DFT-r2SCAN predicts that ScZrRu$_{2}$ (No. 225) has a density of 8.39 g/cm³, an energy above competing phases of -10 meV/atom, a cohesive energy of 6.28 eV/atom and a states at Fermi level of 0.39 per eV per atom.
DFT-r2SCAN gives CaAuC4 (P6/mmm) an energy of formation of -0.23 eV/atom.
DFT-r2SCAN gives HfGe$_{2}$O$_{6}$ (No. 15) an energy of formation of -2.42 eV/atom.
r²SCAN+U gives NiSb2O6 (P42/mnm) a largest atomic moment of 1.71 μB, a magnetisation of 0.00 T and a lead of parallel spins over the best other order of -6 meV per magnetic atom. Measurements on it find an ordered moment of 1.6 μB (for Ni, 1.5 K, neutron powder diffraction).
DFT-HSE06 gives Tm2GeO5 (Pnma) a volume of 12.5 Å³/atom.
DFT-r2SCAN predicts that Zr$_{3}$CoSi$_{3}$ (No. 12) has a volume of 16.5 Å³/atom.
DFT-r2SCAN predicts that Rh$_{2}$TiSn (No. 139) has a density of 9.96 g/cm³, an energy above competing phases of -40 meV/atom, a cohesive energy of 5.49 eV/atom and a states at Fermi level of 0.38 per eV per atom.
r²SCANh predicts that perovskite YGaO$_{3}$ has a volume of 10.9 Å³/atom.
DFT-r2SCAN gives the (041) CaNiGa$_{2}$ surface (No. 63) (without spin polarization) a surface energy of 1.04 J/m2.
DFT-r2SCAN predicts that the (101) K2NiF4-type Sr$_{2}$HfO$_{4}$ surface has a surface energy of 1.11 J/m2.
DFT-r2SCAN gives BeZn$_{2}$ (No. 140) a density of 6.21 g/cm³, an energy above competing phases of 124 meV/atom, a cohesive energy of 2.12 eV/atom and a states at Fermi level of 0.24 per eV per atom.
DFT-HSE06 predicts that NbO(AsO$_{4}$) (No. 62) has a theoretical band gap of 5.00 eV.
r²SCAN+rVV10 predicts that K2Ni9In2Sn5 (P-3m1) (remark: the magnetic order is undecided) has a net moment of 0.03 μB/atom.
r²SCAN+rVV10 gives BaSrSn2S4 (Pc) a volume of 27.5 Å³/atom.
r²SCAN+rVV10 gives Mg$_{6}$SbAsN$_{2}$ (No. 51) an energy of formation of -0.85 eV/atom.
DFT-HSE06 gives monoclinic yttria (No. 12) a volume of 13.7 Å³/atom. As measured, Y2O3 (Ia-3) has a volume of 14.90 Å³/atom (295 K, diffraction).
a search for surface states (r²SCAN+rVV10) predicts that CH3NH3TlGe2Cl6 (P1) has a theoretical semilocal surface band gap of 2.82 eV.
DFT-r2SCAN predicts that KZr$_{8}$Ga$_{2}$Si$_{4}$As$_{2}$ (No. 65) has a volume of 19.9 Å³/atom.
DFT-HSE06 gives Rb$_{2}$Zn$_{2}$ThSeS$_{4}$ (No. 15) a theoretical band gap of 2.42 eV.
DFT-HSE06 gives Sr$_{9}$Y$_{2}$Bi$_{2}$Se$_{9}$ (No. 12) a theoretical band gap of 1.56 eV.
DFT-r2SCAN gives PdTi$_{39}$N$_{40}$ (No. 87) a net moment of 0.00 μB/atom.
r²SCAN+rVV10 predicts that the (100) Ca$_{3}$PbSe$_{4}$ surface (No. 139) has a surface energy of 0.49 J/m2.
r²SCAN+rVV10 gives the (011) surface of Ta2Co2GaSb (Pmc21) a surface energy of 1.86 J/m2.
r²SCAN+rVV10 predicts that MnP-type zirconium monotelluride (No. 62) has a density of 7.42 g/cm³, an energy above competing phases of 32 meV/atom, a cohesive energy of 5.28 eV/atom and a states at Fermi level of 0.37 per eV per atom.
DFT-r2SCAN predicts that the (100) AuAl surface (No. 12) has a surface energy of 0.82 J/m2.
r²SCAN0 predicts that Ca$_{15}$CuO$_{16}$ (No. 12) has an energy of formation of -3.04 eV/atom.
DFT-r2SCAN gives Sr3Ru2O9 (R-3m) a theoretical band gap of 0.00 eV.
DFT-HSE06 predicts that Na2MgSiTe4 (I-4) has a net moment of 0.00 μB/atom.
DFT-r2SCAN predicts that SbB$_{4}$As$_{3}$O$_{16}$ (No. 82) has a net moment of 0.00 μB/atom.
MS2 predicts that Pd$_{6}$SiAs (No. 26) has a density of 10.44 g/cm³ and a states at Fermi level of 0.40 per eV per atom.
DFT-r2SCAN predicts that the (041) ZrGa$_{2}$Si surface (No. 63) has a work function of 4.28 eV.
DFT-r2SCAN predicts that Ta8SbSe (P42/mmc) has a volume of 17.9 Å³/atom.